## HfCoPdIn (F4̄3m)
LDA results
remark: doubtful
magnetic moment per atom: 0.14 μB/atom

## Sc₃PtGaAl₂SnGe (Ima2)
HSE06 results
enthalpy of formation: -0.87 eV/atom

## CuGaSi₂O₆ (R3), external pressure of 10 GPa
GLLB-SC results
CBM effective mass: 0.40 m_0

## Nb₅WCo₄ (P4/mmm), +1.5% strain applied along the [001] axis
HISS results
atomic volume: 14.5 Å³/atom

## Pt₄CoNi₅ (P4/mmm)
LDA results
bulk modulus K: 263 GPa

## MgZrTe₂ (P6₃/mmc)
MACE-MPA-0+D3(BJ) (machine-learned potential) results
lowest zone-centre optic mode frequency (negative when imaginary): 53.99 1/cm

## TiMo₃W₂PtIr (Pm)
r2SCAN results
theoretical band gap Eg: 0.00 eV

## BeCd₆S₇ (R3)
optPBE-vdW results
CBM effective mass: 0.15 m_0

## ZnGeP2 (Aem2)
PBEsol results
median of the energy distribution of optical transitions: 3.587 eV
energy per atom referenced to the I4̄2d atomic arrangement: 31.51 meV atom⁻¹

## HfTiO₄ (P4̄2₁m), (001) plane strained biaxially by +0.8%
PET-MAD-S 1.6 (machine-learned potential) results
atomic volume: 11.6 Å³/atom

## KCO₂H (Cmcm), (100) plane strained biaxially by -1%
PBEsol results
CBM effective mass: 2.12 m_0

## MnCu₄Hg₅ (P4/mmm)
LDA results
atomic volume: 15.5 Å³/atom

## InGa₆As₅Bi₂ (Imm2), (001) plane strained biaxially by +1.5%
r2SCAN results
longest As bond length in the first coordination shell: 2.637 Å
lattice strain Δd/d0 of the (001) planes: -1.419 %

## NaTaO3 (Cmmm)
r2SCAN results
atomic volume: 12.8 Å³/atom
measured: NaTaO3 (Pnma): volume 12.54 Å³/atom (diffraction)

## C₃₆H₃₀Se₆ (P1̄)
HSE06+D3 results
theoretical band gap Eg: 1.86 eV

## BaNb₂O₆ (Pmma), (001) plane strained biaxially by +2.4%
PBEsol results
CBM effective mass: 0.63 m_0

## MnCo7 (P-6m2)
MACE-MPA-0 (machine-learned potential) results
polycrystalline shear modulus in the Voigt-Reuss-Hill approximation: 82.86 GPa
VRH Young's modulus: 211.5 GPa
second-order elastic constant C11: 273.8 GPa
second-order elastic constant C12: 117.7 GPa
second-order elastic constant C13: 73.98 GPa
second-order elastic constant C33: 339.1 GPa

## MnMoRh₂ (P4/mmm)
PBEsol results
remark: not the ground state
magnetic moment per atom: 0.78 μB/atom

## LaMnSiN (P4/nmm), uniaxial [001] strain of -3.6%, laterally clamped
r2SCAN results
near-Fermi-level density of states (DOS, window half-width ≈ 0.2 eV): 0.529 states/eV per atom
electron spin polarization in an energy window around EF: -14.47 %
highest spin magnetic moment among all atomic sites: 2.218 μ_B

## PtCu₆Ge (P6̄m2)
SevenNet-l3i5 (machine-learned potential) results
polycrystalline shear modulus in the Voigt-Reuss-Hill approximation: 36.15 GPa
VRH Young's modulus: 100.5 GPa
second-order elastic constant C11: 208.4 GPa
second-order elastic constant C12: 142.7 GPa
second-order elastic constant C13: 115.1 GPa
second-order elastic constant C33: 217.1 GPa

## Ge4SeTe3 (Pm)
LDA results
enthalpy of formation: -0.13 eV/atom

## Sr₂CdAsSb (Cmc2₁)
MS-PBEl results
theoretical minimum direct energy gap: 0.638 eV

## Pb4SnS4Te (I4mm)
MS0 results
CBM effective mass: 0.21 m_0

## Fe₄CoPd₂Ni (P4/mmm)
EAM (force field) results
second-order elastic constant C44: 80.18 GPa
Voigt-Reuss-Hill Poisson ratio ν_VRH: 0.356
vL (polycrystal): 4.867 km/s
polycrystalline transverse sound velocity: 2.303 km/s
Debye temperature from elastic wave velocities: 332.5 K